compound  symmetry  case  theory  remark  result  observed
Ta2VO6  P4_2/mnm  sodium incorporated on the vanadium sublattice, 1 in 4  HSE06  not the ground state  calculated maximum gap around the Fermi energy 1.106 eV; calculated E_gap (HOMO-LUMO) 0.000 eV; total magnetization of the cell 8 Bohr magnetons; maximum site-projected spin moment 2.532 Bohr magnetons  -
MgMnHfSe4  Imma  Bi substituting for Mn, 1 in 4  B3PW91  doubtful: the moment doesn't fit the electron count, so bands are partly filled on this k-mesh  calculated maximum gap around the Fermi energy 1.032 eV; calculated E_gap (HOMO-LUMO) 0.000 eV; total magnetization of the cell 5 Bohr magnetons; maximum site-projected spin moment 4.467 Bohr magnetons  -
Cs2TlCl5  I4mm  -  DSH  -  calculated maximum gap around the Fermi energy 5.373 eV; calculated E_gap (HOMO-LUMO) 5.373 eV  -
GaSi3C3N  Pm  -  HSE12  -  calculated maximum gap around the Fermi energy 3.980 eV; calculated E_gap (HOMO-LUMO) 3.980 eV  -
RbCl  R3m  Sr substituting for Rb (site 1 of 2), 1 in 14  r2SCAN+D4  -  calculated maximum gap around the Fermi energy 5.235 eV; calculated E_gap (HOMO-LUMO) 0.000 eV  undoped RbCl (rocksalt, Fm-3m): band gap 8.2 eV (80 K, direct, Γ15(3/2)-Γ1 interband threshold, optical absorption)
SbGaS2Te  Cc  selenium incorporated on the tellurium sublattice, 1 in 6  LDA  -  calculated maximum gap around the Fermi energy 1.047 eV; calculated E_gap (HOMO-LUMO) 1.047 eV  -
BaUO4  Pbcm  -  HSE06  -  calculated maximum gap around the Fermi energy 4.051 eV; calculated E_gap (HOMO-LUMO) 4.051 eV  -
In4Ga2P5As  Pm  neutral P vacancy (site 5 of 5), 24-atom cell  HSE06  -  calculated maximum gap around the Fermi energy 0.533 eV; calculated E_gap (HOMO-LUMO) 0.000 eV  -
LaSe2  C2/m  antimony incorporated on the selenium sublattice (next to 4 La and 1 Se), 1 in 16  HSE06  -  calculated maximum gap around the Fermi energy 0.894 eV; calculated E_gap (HOMO-LUMO) 0.359 eV; total magnetization of the cell 0.999 Bohr magnetons; maximum site-projected spin moment 0.406 Bohr magnetons  LaSe2 (P21/c): band gap 1.06 eV (film, optical transmission)
clausthalite (PbSe)  -  nitrogen incorporated on the selenium sublattice, 1 in 16  HSE06  -  calculated maximum gap around the Fermi energy 0.627 eV; calculated E_gap (HOMO-LUMO) 0.000 eV  undoped PbSe (Fm-3m): band gap 0.26 eV (295 K, optical absorption edge)
Si2S3Se  Cm  -  evGW0@r2SCAN  -  calculated maximum gap around the Fermi energy 4.868 eV; calculated E_gap (HOMO-LUMO) 4.868 eV  -
FrY2F7  Cmmm  -  DD-RSH-CAM  -  calculated maximum gap around the Fermi energy 11.95 eV; calculated E_gap (HOMO-LUMO) 11.95 eV  -
PbFe2HfO6  Amm2  neutral native oxygen interstitial, 30-atom cell  HSE06  not the ground state  calculated maximum gap around the Fermi energy 1.880 eV; calculated E_gap (HOMO-LUMO) 1.880 eV; total magnetization of the cell 30 Bohr magnetons; maximum site-projected spin moment 3.966 Bohr magnetons  -
delafossite YCuO2  R-3m  Ag substituting for Cu, 1 in 7  M05  -  calculated maximum gap around the Fermi energy 5.083 eV; calculated E_gap (HOMO-LUMO) 5.083 eV  undoped YCuO2 (phase not stated): optical gap 3.5 eV
Rb2CaZn2S4  C2/m  -  evGW0@r2SCAN  -  calculated maximum gap around the Fermi energy 4.202 eV; calculated E_gap (HOMO-LUMO) 4.202 eV  -
half-Heusler ZrRhSb  -  -  HSE06  -  calculated maximum gap around the Fermi energy 1.589 eV; calculated E_gap (HOMO-LUMO) 1.589 eV  -
LiYW2O8  P2/c  sulfur incorporated on the oxygen sublattice (site 3 of 4), 6.25% S  HSE06  -  calculated maximum gap around the Fermi energy 3.412 eV; calculated E_gap (HOMO-LUMO) 3.412 eV  -
Sr2SnO4  Pbam  -  vdW-DF3-opt2  -  calculated maximum gap around the Fermi energy 2.439 eV; calculated E_gap (HOMO-LUMO) 2.439 eV  Sr2SnO4 (Cmce): optical gap 4.6 eV (roughly, at an unstated temperature, by optical absorption)
SrBPO5  P3_1  antimony incorporated on the phosphorus sublattice, 1 in 9  r2SCANh  doubtful: the cell isn't fully relaxed  calculated maximum gap around the Fermi energy 5.116 eV; calculated E_gap (HOMO-LUMO) 5.116 eV  -
ZrNbO4F  P222_1  chlorine incorporated on the oxygen sublattice (next to 1 Nb), 1 in 16  HSE06  doubtful: the run may have ended in a false, metastable or unconverged electronic or spin state  calculated maximum gap around the Fermi energy 3.781 eV; calculated E_gap (HOMO-LUMO) 0.000 eV; total magnetization of the cell 0.000 Bohr magnetons; maximum site-projected spin moment 0.000 Bohr magnetons  -
BiCrF6  R-3  -  GW (G0W0@r2SCAN)  -  calculated maximum gap around the Fermi energy 5.754 eV; calculated E_gap (HOMO-LUMO) 5.754 eV  -
In4Al3P3As4  P1  neutral arsenic on the indium site (site 2 of 4), 42-atom cell  HSE06  -  calculated maximum gap around the Fermi energy 0.939 eV; calculated E_gap (HOMO-LUMO) 0.939 eV  -
LiLuSTe  P3m1  chlorine incorporated on the tellurium sublattice, 1 in 9  HSE06  -  calculated maximum gap around the Fermi energy 2.226 eV; maximum site-projected spin moment 0.083 Bohr magnetons  -
MgGaSnN3  Cc  -  HSE06  -  calculated maximum gap around the Fermi energy 2.430 eV; calculated E_gap (HOMO-LUMO) 2.430 eV  -
SrYCuSe3  Cmcm  palladium incorporated on the copper sublattice, 25% Pd  r2SCAN  -  calculated maximum gap around the Fermi energy 1.290 eV; calculated E_gap (HOMO-LUMO) 0.000 eV  -
SbSeO  -  two-dimensional crystal  HSE06  -  calculated maximum gap around the Fermi energy 2.106 eV; calculated E_gap (HOMO-LUMO) 2.106 eV  -
HfTi2GeO8  Cm  -  r2SCAN  -  calculated maximum gap around the Fermi energy 2.938 eV; calculated E_gap (HOMO-LUMO) 2.938 eV  -
Mg2Cd2S3Se  Cmmm  neutral sulfur vacancy (next to 4 Cd and 2 Mg), 32-atom cell  PBEsol0  -  calculated maximum gap around the Fermi energy 1.629 eV; calculated E_gap (HOMO-LUMO) 1.629 eV  -
SrO2  Cmcm  Ba substituting for Sr, 12.5% Ba  GW (G0W0@HSE06)  -  calculated maximum gap around the Fermi energy 5.567 eV; calculated E_gap (HOMO-LUMO) 5.567 eV  -
LuBi2O4At  P4/mmm  Pb substituting for Bi, 1 in 8  HSE06  -  calculated maximum gap around the Fermi energy 1.423 eV; calculated E_gap (HOMO-LUMO) 0.000 eV  -
Mg2GeO4  Fddd  neutral oxygen vacancy, 28-atom cell  DD-r2SCANH  -  calculated maximum gap around the Fermi energy 5.626 eV; calculated E_gap (HOMO-LUMO) 5.626 eV  Mg2GeO4 (spinel, Fd-3m): optical gap 5.1 eV (film, spectroscopic ellipsometry)
Cd4SSe2Te  Pma2  neutral sulfur on the selenium site (site 1 of 2), 32-atom cell  HISS  -  calculated maximum gap around the Fermi energy 1.615 eV; calculated E_gap (HOMO-LUMO) 1.615 eV  -